First-principles data

At the RPBE level, anti-NiAs-type NbN (external pressure of 8 GPa) shows an electronic density of states near the Fermi level (within about 0.2 eV) of 0.209 states/eV per atom and a mean carrier speed at the Fermi energy of 4.384 10⁵ m/s. At the LDA level, cubic TiSiO4 (space group F-43m, cubic) shows a lowest zone-center optical phonon frequency (negative if imaginary) of 15.12 cm^-1. At the PBE level, IrCu (space group P-6m2) (remark: without LO-TO splitting) shows a top zone-centre optical mode of 245 cm^-1. At the PET-OMAD-S (machine-learned potential) level, calcite-type InBO3 shows a volume of 10.5 A^3/atom. Experiment gives it a volume of 10.36 Å³/atom (296 K, diffraction). At the PBE0@PBE level, wurtzite BP (space group P6_3mc, hexagonal) shows a calculated VBM–CBM gap of 2.29 eV. Experimentally, BP (F-43m) has a band gap of 2.0 eV (298 K). According to PBEsol, tetragonal YNi2B2C (space group I4/mmm, tetragonal) has an electronic density of states near the Fermi level (within about 0.2 eV) of 0.468 states/eV per atom, an arithmetic mean of the Voigt and Reuss shear moduli of 78.79 GPa, an isotropic Young's modulus in the Voigt–Reuss–Hill (VRH) scheme of 208.8 GPa, a C11 of 302.7 GPa, a C12 of 149.1 GPa and a C13 of 151.3 GPa. Experimentally, YNi2B2C (I4/mmm) has a C11 of 279.4 GPa (77 K, ultrasonic phase method), a C12 of 143.9 GPa (77 K, ultrasonic phase method) and a C13 of 125 GPa (single crystal, 300 K, resonant ultrasound spectroscopy). At the vdW-DF-cx level, body-centered cubic Rb (ε_biax = +2.4% in the (111) plane) shows a volume of 74.3 A^3/atom. Experimentally, unstrained Rb (Im-3m) has a volume of 88.14 Å³/atom (77 K, diffraction). At the PBEsol level, cubic YNiSb (space group F-43m, cubic) (ε_biax = +2.4% in the (001) plane) shows a strain energy of 15.85 meV/atom and an average in-plane normal stress (+ tensile, − compressive) of 4.996 GPa. At the HSE06 level, tetragonal TiSiC2 (space group P-4m2, tetragonal) shows a calculated VBM–CBM gap of 1.06 eV. According to PET-OMAD-S (machine-learned potential), TiMo (space group Pm-3m) has a volume of 15.3 A^3/atom. According to PBEsol, tetragonal NbRhCoAl (space group P4mm, tetragonal) has a volume of 13.4 A^3/atom. At the PET-OMAD-S (machine-learned potential) level, hexagonal ZrMoC2 (space group P-6m2, hexagonal) shows a C44 of 131.6 GPa, a VRH Poisson's ratio of 0.265, an aggregate compressional wave velocity VP of 7.751 km/s, a S-wave velocity of the polycrystalline material of 4.384 km/s and a ΘD (elastic) of 649.5 K. According to EAM (force field), TaW3 (space group Pm-3m) (remark: without LO-TO splitting) has a top zone-centre optical mode of 168 cm^-1. According to PBEsol, Cu3Au-type NbIr3 has an electronic density of states near the Fermi level (within about 0.4 eV) of 0.416 states/eV per atom, an arithmetic mean of the Voigt and Reuss shear moduli of 227.8 GPa, an isotropic Young's modulus in the Voigt–Reuss–Hill (VRH) scheme of 561.2 GPa, a C11 of 580.6 GPa, a C12 of 233.3 GPa and a C44 of 273.1 GPa. According to PBEsol, B1 LaSb has a D_calc of 6.442 g/cc, an average nearest-neighbor distance ⟨dNN⟩ of 3.227 Å, a unit-cell parameter a of 6.453 Å and an average of the 6 shortest interatomic distances from the Sb site of 3.227 Å. Experimentally, it has a = 6.488 Å (NaCl type). According to r²SCAN, CaCN2 (space group R-3m) has a conduction-band effective mass of 0.59 m_0. At the PBEsol level, hcp Y (external pressure of 2 GPa) shows a compression modulus of 47 GPa. Experiment gives Y (P63/mmc) at ambient pressure a bulk modulus of 41.2 GPa (298 K). According to PET-OMAD-S (machine-learned potential), cubic Laves phase ZrW2 has an arithmetic mean of the Voigt and Reuss shear moduli of 72.58 GPa, an isotropic Young's modulus in the Voigt–Reuss–Hill (VRH) scheme of 195.1 GPa, a C11 of 292.1 GPa, a C12 of 167.2 GPa, a C44 of 80.25 GPa and a VRH Poisson's ratio of 0.344. According to EAM (force field), hexagonal TiWCo6 (space group P-6m2, hexagonal) has a C11 of 149.0 GPa, a C12 of 274.3 GPa, a C13 of 112.1 GPa, a C33 of 304.0 GPa and a C44 of 41.40 GPa. At the PBEsol level, HfRuNiSi2 (space group I-4m2) shows a ΔEf of -0.78 eV/atom. At the r²SCAN level, A15 Ta3Sb shows a volume of 18.3 A^3/atom. In experiments on it, the volume is 18.24 Å³/atom (diffraction). At the MACE-MPA-0 (machine-learned potential) level, tetragonal Ru3Ag (space group P4/mmm, tetragonal) shows an arithmetic mean of the Voigt and Reuss shear moduli of 88.08 GPa, an isotropic Young's modulus in the Voigt–Reuss–Hill (VRH) scheme of 226.9 GPa, a C11 of 369.5 GPa, a C12 of 80.77 GPa, a C13 of 125.4 GPa and a C33 of 225.9 GPa. According to LDA, PbSnSe2 (space group R-3m) has a volume of 26.3 A^3/atom. According to GLLB-SC, wurtzite AlN (ε_biax = -1% in the (0001) plane) has a conduction-band effective mass of 0.33 m_0. At the PBEsol level, orthorhombic Ca3Al2Si2 (space group Immm, orthorhombic) shows a ΘD (elastic) of 460.0 K. According to LDA, trigonal TaMoC2 (space group P-3m1, trigonal) (lattice parameters set to TaNbC2 values) (remark: without LO-TO splitting) has a top zone-centre optical mode of 637 cm^-1. According to r²SCAN, B3 ZnO (ε_biax = +1% in the (001) plane) has a volume of 11.9 A^3/atom. In experiments on unstrained ZnO (P63mc), the volume is 11.90 Å³/atom (293 K, diffraction). At the PBEsol level, zinc-blende InSb (space group F-43m, cubic) shows a D_calc of 5.665 g/cc, an average nearest-neighbor distance ⟨dNN⟩ of 2.824 Å, a unit-cell parameter a of 6.522 Å and an average of the 4 shortest interatomic distances from the In site of 2.824 Å. Experimentally, it has a density of 5770 kg/m³ (cubic -43m) and a = 6.48 Å (300 K). At the PBEsol level, rutile GeO2 (external pressure of 8 GPa) (remark: without LO-TO splitting) shows a top zone-centre optical mode of 859 cm^-1. In the lab, GeO2 (rutile, P42/mnm) at ambient pressure shows a highest zone-centre phonon of 870 cm⁻¹ (B2g Raman). According to PBEsol, CsCl-type RuAl (remark: without LO-TO splitting) has a top zone-centre optical mode of 321 cm^-1. According to HSE06@PBE, ZnIn2O4 (space group Fd-3m) (on the lattice of ZnGa2O4) has a calculated smallest direct gap of 4.030 eV. According to HSE03, tetragonal B2NP (space group P-4m2, tetragonal) has a calculated smallest direct gap of 1.062 eV.